{"formula": "D023 zirconium trialuminide", "xc": "DFT (PBEsol)", "volume [Å³ per atom]": 17.1, "measured": "volume = 17.34 Å³/atom (diffraction)"}
{"formula": "Si2CN4", "sg": "Aea2, No. 41", "xc": "DFT (PBEsol)", "volume [Å³ per atom]": 13.4}
{"formula": "Ge2BiSbTe5", "sg": "Cm, No. 8", "xc": "MACE-MPA-0 (machine-learned potential)", "volume [Å³ per atom]": 33.0}
{"formula": "ordered PbHf0.5Ti0.5O3", "sg": "I4/m, No. 87", "xc": "LDA+U", "volume [Å³ per atom]": 12.6}
{"formula": "cubic barium tin oxide", "xc": "MACE-MPA-0 (machine-learned potential)", "volume [Å³ per atom]": 14.7, "measured": "volume = 13.87 Å³/atom (diffraction)"}
{"formula": "intermetallic RhPd2", "sg": "P-3m1, No. 164", "xc": "DFT (PBE)", "volume [Å³ per atom]": 14.9}
{"formula": "hcp aluminum", "xc": "DFT (PBE)", "volume [Å³ per atom]": 16.6, "measured": "Al (Fm-3m): volume = 16.41 Å³/atom (diffraction)"}
{"formula": "Pt6GeGa2", "sg": "P-6", "xc": "DFT (PBEsol)", "volume [Å³ per atom]": 15.2}
{"formula": "tungsten molybdenum silicide (W2MoSi6)", "sg": "C222, No. 21", "xc": "DFT (PBE)", "volume [Å³ per atom]": 13.6}
{"formula": "NbMoS4", "sg": "P-6m2", "xc": "PBE+D3(BJ)", "volume [Å³ per atom]": 18.0}
{"formula": "gallium indium oxide (GaInO3)", "sg": "R3c, No. 161", "xc": "DFT (PBEsol)", "volume [Å³ per atom]": 11.1, "measured": "GaInO3 (P63/mmc): volume = 11.42 Å³/atom (diffraction)"}
{"formula": "AlBNAs", "sg": "R3m, No. 160", "xc": "DFT (PBEsol)", "volume [Å³ per atom]": 12.4}
{"formula": "CoZnAsBr", "sg": "R3m", "xc": "MACE-MPA-0 (machine-learned potential)", "remark": "doubtful: it relaxed to a cell whose proportions differ from the given one's by over 8%", "volume [Å³ per atom]": 21.5}
{"formula": "nickel zinc selenide (NiZnSe2)", "sg": "R-3m, No. 166", "xc": "r2SCAN meta-GGA", "volume [Å³ per atom]": 16.9}
{"formula": "yttrium scandium indium nitride (YScInN3)", "sg": "I4mm, No. 107", "xc": "r2SCAN meta-GGA", "volume [Å³ per atom]": 13.0}
{"formula": "Ca4Ti2SiGeO12", "sg": "I4/mmm", "xc": "MACE-MPA-0+D3(BJ) (machine-learned potential)", "volume [Å³ per atom]": 10.7}
{"formula": "Be (beryllium)", "sg": "P6_3/mmc, No. 194", "xc": "MACE-MPA-0 (machine-learned potential)", "volume [Å³ per atom]": 7.8, "measured": "volume = 8.11 Å³/atom (diffraction)"}
{"formula": "chalcopyrite CuInSe2", "sg": "I-42d", "xc": "DFT (PBEsol)", "volume [Å³ per atom]": 24.1, "measured": "volume = 24.30 Å³/atom (293 K, diffraction)"}
{"formula": "ordered Zr0.5Ti0.5Si", "sg": "Pmn2_1, No. 31", "xc": "DFT (PBEsol)", "volume [Å³ per atom]": 15.9}
{"formula": "Th3Rh3Al2Ga", "sg": "Amm2", "xc": "PET-MAD-S 1.6 (machine-learned potential)", "volume [Å³ per atom]": 20.5}
{"formula": "CuAu-ordered copper gallium selenide", "xc": "DFT-LDA", "volume [Å³ per atom]": 21.1, "measured": "CuGaSe2 (I-42d): volume = 21.76 Å³/atom (293 K, diffraction)"}
{"formula": "lithium magnesium cobalt phosphide (LiMgCo12P8)", "sg": "P-6m2, No. 187", "xc": "DFT (PBE)", "volume [Å³ per atom]": 11.3}
{"formula": "Fe2P-type Pt2Ge", "sg": "P-62m, No. 189", "xc": "PET-OMAD-S (machine-learned potential)", "volume [Å³ per atom]": 15.2}
{"formula": "strontium palladium oxide (Sr2PdO3)", "sg": "Immm, No. 71", "xc": "r2SCAN meta-GGA", "volume [Å³ per atom]": 15.1, "measured": "volume = 15.10 Å³/atom (diffraction)"}
{"formula": "ordered Mg0.125Zn0.125Cd0.75S0.375Se0.625", "sg": "Cm, No. 8", "xc": "DFT-LDA", "volume [Å³ per atom]": 24.8}
{"formula": "ordered Mg0.5Zn0.5Sn0.25Ge0.75O3", "sg": "R3, No. 146", "xc": "MACE-MPA-0 (machine-learned potential)", "volume [Å³ per atom]": 10.6}
{"formula": "BiTiScLaO6", "sg": "Pm, No. 6", "xc": "DFT (PBEsol)", "volume [Å³ per atom]": 14.1}
{"formula": "ordered W0.5Mo0.5S0.5Se1.5", "sg": "Pmn2_1, No. 31", "xc": "PET-OMat-S+D3(BJ) (machine-learned potential)", "volume [Å³ per atom]": 19.3}
{"formula": "ordered ZrPtGe0.5Si0.5", "sg": "R3m, No. 160", "xc": "PET-OMat-S+D3(BJ) (machine-learned potential)", "volume [Å³ per atom]": 19.0}
{"formula": "ordered TiSi0.5Ge0.5", "sg": "Pmmm, No. 47", "xc": "DFT (PBE)", "volume [Å³ per atom]": 15.5}
{"formula": "SnCSi22", "sg": "Amm2, No. 38", "xc": "PET-MAD-S 1.6 (machine-learned potential)", "volume [Å³ per atom]": 19.6}
{"formula": "ordered Na0.5Li0.5GeSiN3", "sg": "Cm, No. 8", "xc": "PET-OMAD-S (machine-learned potential)", "volume [Å³ per atom]": 11.1}